Simulation summary

* ZnN6 (#5): GGA-PBEsol compression modulus 17 GPa
* NiCs2Cl5 (#107): SOGGA compression modulus 11 GPa
* InZnLa6 (#139): GGA-PBEsol compression modulus 35 GPa
* Sn4Pd5Ag6Cu (#42): SevenNet-0 (machine-learned potential) compression modulus 101 GPa
* ordered Hf1.5Zr0.5O (#12): GGA-PBEsol compression modulus 180 GPa
* Al8Au2PdZnY4 (#8): PET-MAD-S 1.6 (machine-learned potential) compression modulus 88 GPa
* ordered Sn0.5Si0.25Ge0.25O2 (#119): GGA-PBEsol compression modulus 197 GPa
* ordered W0.5Mo0.5PSb (#8): GGA-PBEsol compression modulus 161 GPa
* ordered Na0.5Li0.5AlSe2 (#82): GGA-PBEsol compression modulus 34 GPa
* Ga9Cu2Sc3 (#71): GGA-PBEsol compression modulus 94 GPa
* Sc4AuGa3 (P4/mmm): SevenNet-l3i5 (machine-learned potential) compression modulus 80 GPa
* Zr6C5 (#12): PET-MAD-S 1.6 (machine-learned potential) compression modulus 166 GPa
* Sr5PbTe6 (P-31m): r2SCAN meta-GGA compression modulus 36 GPa
* Ti5WRu6 (Immm): GGA-PBEsol compression modulus 248 GPa
* PdCo5 (#123): SevenNet-l3i5 (machine-learned potential) compression modulus 159 GPa
* HfSc5N6 (#12): GGA-PBEsol compression modulus 225 GPa
* Y3RhPd2Ga3 (P-62m): MACE-MPA-0 (machine-learned potential) compression modulus 90 GPa
* ordered Ga0.8Al0.2As (#8): MACE-MPA-0 (machine-learned potential) compression modulus 68 GPa
* GaCoMnNb (#216): GGA-PBEsol compression modulus 226 GPa
* BaMg2P2O8 (R-3): HISS+SOC compression modulus 76 GPa
* Ga7N3SbAs3 (#146): PET-OMAD-S (machine-learned potential) compression modulus 93 GPa
* NbTi2Ge6 (#21): GGA-PBEsol compression modulus 139 GPa
* MgRbSbBr6 (#149): GGA-PBEsol compression modulus 13 GPa
* Ag8Rh (#139): GGA-PBEsol compression modulus 132 GPa
* LiO (P-6m2): GGA-PBEsol compression modulus 77 GPa; vs experiment: LiO (P63/mmc): bulk modulus 94.77 GPa (powder, synchrotron XRD in a diamond anvil cell to 57 GPa)
* ordered TaTe2.5Se1.5 (#6): MACE-MPA-0 (machine-learned potential) compression modulus 34 GPa
* Ga3AlMn3YO12 (#148): SevenNet-0 (machine-learned potential) (remark: not the ground state) compression modulus 181 GPa
* AgScCaSrTe4 (#10): PET-OMAD-S (machine-learned potential) compression modulus 45 GPa
* Y3CaLi2S6 (#12): HSE06 hybrid DFT compression modulus 60 GPa
* GaHgTlF6 (#149): SevenNet-l3i5 (machine-learned potential) compression modulus 29 GPa
* In2SrBa2As4 (#12): GGA-PBEsol compression modulus 41 GPa
* ordered MgZn2In1.5Ga0.5O6 (#6): MACE-MPA-0+D3(BJ) (machine-learned potential) compression modulus 126 GPa